Simulation summary

1. TiCu (R-3m): SevenNet-l3i5 (machine-learned potential) E_form 0.15 eV atom⁻¹; vs measured: TiCu (P4/nmm): formation enthalpy = -22.2 kJ/mol (powder, calorimetry)
2. PbCdTe2 (R-3m): PET-OMAD-S (machine-learned potential) E_form -0.32 eV atom⁻¹